DFT results

Y4BNS2 (P2/m, no. 10) / DFT (PBEsol) / room-temperature resistivity 46.5 micro-ohm cm
WNbHfC2 (R3m, no. 160) / DFT (PBEsol) / room-temperature resistivity 20.3 micro-ohm cm
Al<sub>5</sub>NbTi<sub>2</sub> (Pmmm) / DFT (PBEsol) / room-temperature resistivity 15.3 micro-ohm cm
Cu<sub>4</sub>YZn<sub>2</sub> (I4/mmm) / DFT (PBEsol) / room-temperature resistivity 14.2 micro-ohm cm
B<sub>4</sub>HfY (Immm) / DFT (PBEsol) / room-temperature resistivity 8.4 micro-ohm cm
C<sub>4</sub>Mo<sub>2</sub>SiV (P3m1) / DFT (PBEsol) / room-temperature resistivity 86.2 micro-ohm cm
BInNbTi<sub>2</sub> (P4/mmm), cell parameters taken from HfTi<sub>2</sub>InB / DFT (r2SCAN) / room-temperature resistivity 82.6 micro-ohm cm
rock salt NZr, under uniaxial strain of -2.4% in the [001] direction / DFT (r2SCAN) / room-temperature resistivity 13.7 micro-ohm cm; vs expt.: unstrained NZr (fcc, Fm-3m): resistivity = 21 μΩ cm
CuPtSrZn (R3m) / DFT (PBEsol) / room-temperature resistivity 13.3 micro-ohm cm
AgAlGa<sub>2</sub>La (I-4m2) / DFT (r2SCAN) / room-temperature resistivity 18.8 micro-ohm cm
Sc4Zn3Ga (R-3m) / DFT (PBEsol) / room-temperature resistivity 32.3 micro-ohm cm
Ta<sub>2</sub>TiW<sub>3</sub> (P4/mmm) / DFT (PBEsol) / room-temperature resistivity 11.3 micro-ohm cm
AlPt (C2/m) / DFT (PBEsol) / room-temperature resistivity 11.0 micro-ohm cm; vs expt.: AlPt (cubic chiral B20 (FeSi type), P213): resistivity = 51 μΩ cm (single crystal, 300 K, electrical transport)
AlTiW (Fmm2) / DFT (PBEsol) / room-temperature resistivity 55.9 micro-ohm cm
Ag<sub>2</sub>AlLu<sub>3</sub> (P-3m1), cell parameters taken from Y<sub>3</sub>Ag<sub>2</sub>Al / DFT (r2SCAN) / room-temperature resistivity 38.5 micro-ohm cm
Hf4RhIn (P4/mmm) / DFT (r2SCAN) / room-temperature resistivity 33.3 micro-ohm cm
SY<sub>2</sub> (P6<sub>3</sub>mc), cell parameters taken from Sc<sub>2</sub>S / DFT (PBEsol) / room-temperature resistivity 50.5 micro-ohm cm
CN<sub>2</sub>NbV<sub>2</sub> (Amm2), cell parameters taken from NbMo<sub>2</sub>CN<sub>2</sub> / DFT (PBEsol) / room-temperature resistivity 49.6 micro-ohm cm
AsTi (P6<sub>3</sub>/mmc), at 5 GPa / DFT (r2SCAN) / room-temperature resistivity 31.8 micro-ohm cm
AuSr<sub>2</sub> (I4/mcm) / DFT (r2SCAN) / room-temperature resistivity 29.2 micro-ohm cm
C<sub>3</sub>HfNbTa (P4mm) / DFT (PBEsol) / room-temperature resistivity 24.3 micro-ohm cm
AlCTi<sub>2</sub> (R3m) / DFT (r2SCAN) / room-temperature resistivity 14.1 micro-ohm cm; vs expt.: AlCTi2 (P63/mmc): resistivity = 36 μΩ cm (295 K)
MoNiRu<sub>2</sub> (P-6m2) / DFT (r2SCAN) / room-temperature resistivity 29.4 micro-ohm cm
IrPY (P-62m) / DFT (PBEsol) (remark: doubtful) / room-temperature resistivity 117.0 micro-ohm cm